Q: What does DFT (r2SCAN) give for CeCmO4 (R-3m)?
A: The ΔH_f is -3.4 eV atom⁻¹.

Task: estimate the hybrid DFT (HSE06) result for Zn6Pd3O12B2 (Cmmm).
Answer: net magnetic moment μ 0.0 μB per atom

Q: What does DFT (r2SCAN) give for Tb2MgCu6Al9 (P6/mmm)?
A: The resistivity ρ at 300 K is 14 μΩ·cm.

Q: What does r²SCAN+rVV10 give for Y4NiRh3BiTe3 (R3m)?
A: The ΔH_f is -1.1 eV atom⁻¹.

Q: What does DFT (r2SCAN) give for PdNi2P (Cmcm)?
A: The Fermi velocity is 4.59 10⁵ m/s.

Q: What does hybrid DFT (HSE06) give for SnZnRb2Te4 (C2/c)?
A: The theoretical band gap E_g is 1.4 eV.

Task: estimate the hybrid DFT (HSE06) result for Sr2La2MgO4(O2)2 (C2/c).
Answer: theoretical direct band gap 4.37 eV

Task: estimate the DFT (r2SCAN) result for Ag6Ge6Sb5AsSe18 (P1).
Answer: rigidity modulus 14 GPa and Young's modulus 37 GPa

Task: estimate the DFT (PBEsol) result for Ba6NiIn2 (P-62m).
Answer: net magnetic moment μ 0.0 μB per atom

Task: estimate the hybrid DFT (HSE06) result for HgBeSe2 (I-42d).
Answer: theoretical direct band gap 1.86 eV and bandgap calculated with spin–orbit coupling (SOC) 1.76 eV

Q: What does DFT (r2SCAN) give for TiSiS (P4/nmm)?
A: The volumetric mass density is 4.02 g cm⁻³, the E_compound − E_competing phases is 40 meV atom⁻¹, the energy of cohesion is 5.17 eV atom⁻¹ and the Fermi-level density of states is 0.22 per eV per atom.

Task: estimate the Boltzmann equation in PET-MAD, on a structure that the potential relaxed and DFT didn't result for ZnHgGe2P4 (I-4) (temperature: 300).
Answer: coherence (tunnelling) conductivity normalised to total κ_L at room temperature (BTE, MLIP force constants) 0.75 %, relative contribution of four-phonon processes to the scattering of heat-carrying modes at room temperature, from the Boltzmann transport equation with a machine-learned potential 11.0 %, phonon mean free path at which the normalized cumulative κ_L reaches 0.5 (BTE with an MLFF, T = 300 K) 196.3 nm, phonon thermal conductivity along a at room temperature from the BTE with MLIP force constants 10.10 W/(m K), κ_L along b at room temperature (BTE, MLIP) 10.10 W/(m K) and lattice thermal conductivity along the c axis at room temperature (BTE, MLIP) 8.91 W/(m K)

Q: What does DFT (r2SCAN) give for a (110)-oriented HfK2O3 surface (Pmc21)?
A: The specific surface energy is 0.5 J/m2.

Q: What does r²SCAN+rVV10 give for alpha-MoHg2O4 (remark: without LO-TO splitting)?
A: The highest optical phonon frequency at Γ is 891 cm^-1.

Task: estimate the DFT (r2SCAN) result for AlF3 (P6322).
Answer: ε_∞ (r2SCAN) 2.04

Q: What does DFT (PBEsol) give for Ca8Pd (Fm-3m)?
A: The net magnetic moment μ is 0.0 μB per atom.

Task: estimate the hybrid DFT (HSE06) result for Ga2ZnIr2RuGe2 (Pnna).
Answer: phonon mean-free-path at a normalised accumulated thermal conductivity of 0.5 at room temperature (Peierls–Boltzmann equation, HSE06) 28.5 nm, κ_L,avg (300 K, isotopically pure, BTE, HSE06) 1.98 W/(m K) and 4-phonon scattering normalised by total scattering for heat-transporting modes at room temperature (phonon Boltzmann equation, HSE06 hybrid DFT) 7.7 %

Experiment gives SiO2 (P42/mnm) a highest zone-centre phonon of 967 cm⁻¹ (rutile (stishovite), Raman scattering).
Q: What does hybrid DFT (HSE06) give for stishovite (SiO2) (P42/mnm) (remark: without LO-TO splitting)?
A: The highest optical phonon frequency at Γ is 965 cm^-1.

Q: What does r²SCAN+rVV10 give for the (103) surface of In4GaN5 (P21)?
A: The specific surface energy is 1.8 J/m2.

Task: estimate the DFT (r2SCAN) result for Sc4Ag3LiS8 (R-3m).
Answer: ΔH_f -1.5 eV atom⁻¹

Q: What does hybrid DFT (HSE06) give for W2BiTlO8 (C2/c)?
A: The theoretical direct band gap is 3.76 eV and the bandgap calculated with spin–orbit coupling (SOC) is 3.48 eV.

Task: estimate the hybrid DFT (HSE06) result for Ca2As2O7 (Imma).
Answer: V/N 11 Å^3/atom

Task: estimate the strained cells' levels (r²SCAN, without spin-orbit coupling) result for In4AsP3 (P-43m).
Answer: hole deformation potential 1.9 eV

Q: What does DFT (r2SCAN) give for Pb4Hf3TiO12 (Pm)?
A: The volumetric mass density is 9.55 g cm⁻³ and the energy of cohesion is 6.16 eV atom⁻¹.

Q: What does r²SCAN+U give for Na3CaFe2P3O12 (C2/c)?
A: The ΔH_f is -2.5 eV atom⁻¹.

Q: What does DFT (r2SCAN) give for RuB (P63/mmc)?
A: The rigidity modulus is 128 GPa and the Young's modulus is 338 GPa.

Q: What does r²SCAN+rVV10 give for HfSr2Te4 (Pbam)?
A: The compression modulus is 39 GPa.

Task: estimate the DFT (r2SCAN) result for SiAs2Se4 (Pccm).
Answer: transparency bandwidth above the lowest plasmon energy 0.00 eV, width of the hyperbolic energy window 1.56 eV, C* value in CIELAB colour space 7, CIE L* 81, a* (+ red, − green) -2 and yellowness (b*) 7

Q: What does DFT (r2SCAN) give for Ir3Ba4LiN6 (Im-3m)?
A: The V/N is 20 Å^3/atom.

When FeKS2 (C2/c) is measured, the volume is 24.80 Å³/atom (diffraction).
Q: What does DFT (r2SCAN) give for FeKS2 (C2/c)?
A: The V/N is 25 Å^3/atom.

Q: What does DFT (r2SCAN) give for NiY2B10 (Pbam)?
A: The maximum zone-center phonon frequency without the nonanalytic correction is 1246 cm^-1, the wavenumber of the softest optical phonon is 90 cm^-1 and the root-mean-square vibrational frequency is 633 cm^-1.

Task: estimate the MPB, on r²SCAN with the gap of HSE06 result for AgCu2PSe4 (I-42m).
Answer: minimum waveguide pitch (two guides, λ = 1550 nm) 1177 nm